2H-SiC in P6<sub>3</sub>mc, under uniaxial strain of +1.2% in the [1-100] direction by PBEsol -> min. optical phonon freq. at Γ (imag. as negative) 252.4 cm^-1, average electronic part of the relative permittivity 7.178 [measured: unstrained SiC (P63mc): electronic permittivity = 6.84 (along c, long-wavelength limit of Cauchy fit to measured indices)]
ordered Hf<sub>0.25</sub>Zr<sub>0.75</sub>O<sub>2</sub> in Amm2, (010) plane strained biaxially by -1% by r2SCAN -> volume 11 Å³/atom
Ga<sub>2</sub>Zr<sub>3</sub> in P4/mbm, (001) plane strained biaxially by +0.75% by PET-OMAD-S (machine-learned potential) -> total energy per atom referenced to zero strain 1.167 meV per atom, mean in-plane stress σ<sub>∥</sub> (positive = tensile) 1.241 GPa
Ni2In3 in P-3m1, at 16 GPa by PBE+SOC -> computed VBM–CBM gap 0.0 eV
ordered InSb<sub>0.2</sub>As<sub>0.8</sub> in R3m by GFN1-xTB (tight binding) (remark: without LO-TO splitting) -> highest optical phonon frequency at Γ 233 cm^-1
TiN by PBEsol -> DOS near E<sub>F</sub> (about ±0.2 eV) 0.401 states/eV per atom, average Fermi velocity 7.379 10⁵ m/s, Hill shear modulus 201.7 GPa, modulus of elasticity (Hill average) 494.9 GPa, elastic tensor component C<sub>11</sub> 644.0 GPa, elastic tensor component C<sub>12</sub> 130.8 GPa [measured: shear modulus = 173 GPa (Brillouin scattering), Young's modulus = 440 GPa, C11 = 625 GPa (cubic), C12 = 165 GPa (cubic)]
Ni<sub>3</sub>SrCs<sub>4</sub>F<sub>12</sub> in R-3m by PBE+U -> maximum site-projected spin moment 1.840 Bohr magnetons
ordered InCl<sub>0.5</sub>I<sub>0.5</sub> in Amm2, (001) plane strained biaxially by +3.6% by rVV10 -> CBM effective mass 0.29 mₑ
KYS2 in R-3m by PBE (remark: without LO-TO splitting) -> highest optical phonon frequency at Γ 265 cm^-1
InAl3Sb2As2 in C2 by PBEsol -> computed VBM–CBM gap 1.0 eV
NiSi in P6<sub>3</sub>/mmc by PBEsol (remark: doubtful: it includes the strain energy of another functional's geometry) -> E<sub>f</sub> -0.5 eV atom⁻¹ [measured: NiSi (Pnma): formation enthalpy = -20.6 kcal/mol (298 K)]
Mo<sub>2</sub>W<sub>5</sub>Ta in Pm, (010) plane strained biaxially by +2% by PBEsol -> DOS near E<sub>F</sub> (about ±0.2 eV) 0.435 states/eV per atom, total energy per atom referenced to zero strain 18.52 meV per atom, mean in-plane stress σ<sub>∥</sub> (positive = tensile) 9.135 GPa
ordered Ga<sub>0.25</sub>Al<sub>0.75</sub>Sb in Pmm2 by PBEsol -> E<sub>f</sub> 0.1 eV atom⁻¹
layered hexagonal AlN, initial symmetry P63/mmc by PBE -> computed VBM–CBM gap 3.4 eV [measured: AlN (2H, P63mc): band gap = 6.2 eV (300 K)]
Ni in P63/mmc by LDA -> N(E<sub>F</sub>) 1.796 states/eV per atom, average Fermi velocity 2.106 10⁵ m/s, degree of spin polarisation around E<sub>F</sub> -80.26 %, maximum site-projected spin moment 0.628 Bohr magnetons [measured: Ni (Fm-3m): ordered moment = 0.62 μB (for Ni, neutron scattering)]
MnCoNi2 in Pmmm, -2.4% biaxial strain in the (001) plane, other dimensions held by PBEsol (remark: not the ground state) -> DOS near E<sub>F</sub> (about ±0.2 eV) 1.433 states/eV per atom, average Fermi velocity 1.826 10⁵ m/s, degree of spin polarisation around E<sub>F</sub> 6.07 %, maximum site-projected spin moment 2.169 Bohr magnetons, total energy per atom referenced to zero strain 20.52 meV per atom, mean in-plane stress σ<sub>∥</sub> (positive = tensile) -12.60 GPa